Computed values

r2SCAN+rVV10 predicts that CsCd$_{4}$As$_{3}$ (cesium cadmium arsenide) [P4/mmm] has a volume of 27 Å³ per atom. When it is measured, the volume is 27.29 Å³/atom (200 K, diffraction).

r2SCAN+rVV10 predicts that potassium ytterbium diselenide [R$\bar{3}$m] has a shear modulus of 23 GPa and a Young's modulus of 58 GPa.

r²SCAN gives a (001) slab of dithallium tritelluride [C2/c] a surface energy of 0.2 J/m².

r²SCAN predicts that Fe2MnAl [I4/mmm] has a density of 6.36 g/cm³, an energy above competing phases of 86 meV/atom, a cohesive energy of 4.14 eV/atom and a states at Fermi level of 0.73 per eV per atom.

r²SCAN gives a dilute W impurity in MgNiSi$_{2}$ (magnesium nickel silicide) [P2$_{1}$/m] a heat of solution of W of 1.52 eV, a heat of solution of W at saturation of 2.34 eV and a change of volume by one atom of W of 11.0 Å³.

r²SCAN gives intermetallic TcIr$_{7}$ [Fm$\bar{3}$m] an energy of formation of -0.1 eV per atom.

r²SCAN gives calcium ferrate(IV) [Pnma] an energy of formation of -2.3 eV per atom.

r²SCAN predicts that a (100) slab of dinickel silicide [Pnma] (spin polarization neglected) has a work function of 4.8 eV. In the lab, Ni2Si (Pnma) shows a work function of 4.9 eV.

r²SCAN predicts that a (410) slab of intermetallic SrAg [Pnma] has a work function of 2.8 eV.

r²SCAN predicts that Cs$_{3}$Mg$_{2}$F$_{7}$ (cesium magnesium fluoride) [I4/mmm] has an energy of formation of -3.4 eV per atom.

r²SCAN predicts that a (012) slab of Ca$_{2}$AuSi$_{3}$ (calcium gold silicide) [Fmmm] has a surface energy of 1.0 J/m².

learned potential, on a structure that it relaxed and DFT didn't predicts that a (0001) slab of BaAl$_{2}$O$_{7}$B$_{2}$ [R32] has an adsorption energy of OH by a learned potential, on a structure that it relaxed and DFT didn't of 2.17 eV.

r²SCAN gives Ge$_{3}$Te$_{2}$Se [P$\bar{3}$m1] a shear modulus of 47 GPa and a Young's modulus of 110 GPa.

r2SCAN+U+rVV10 predicts that NdCrO3 [Pnma] has an electrons' least distance to the next band, among the states near their edge of 0.00 eV, an electron mass in the lightest direction of 0.85 mₑ, an electron mass in the heaviest direction of 1.35 mₑ, a distance from the electrons' edge to the other spin's of 0.00 eV, an electrons' distance to the next band at their edge of 0.04 eV and a holes' least distance to the next band, among the states near their edge of 0.00 eV.

r²SCAN gives FeCoSn4 [I422] a bulk modulus of 83 GPa.

r2SCAN+D4 gives AsSe$_{2}$ [C2/m] a density of 5.14 g/cm³ and an energy above competing phases of 40 meV/atom.